DFT results

cubic SnO2 (Pa-3, #205), strained +0.75% in shear between [110] and [001]; rigid-ion Morse (force field); energy relative to the unstrained cell 0.238 meV/atom; shear stress 0.914 GPa
ZnAu2Al (Cm, #8); HISS+SOC; theoretical band gap 0.00 eV
Sc8In (I4/mmm, #139); r²SCAN; volume 24.3 Å³ per atom
CsCl-type ScRu; LDA; volume 15.5 Å³ per atom [observed: volume = 16.43 Å³/atom (diffraction)]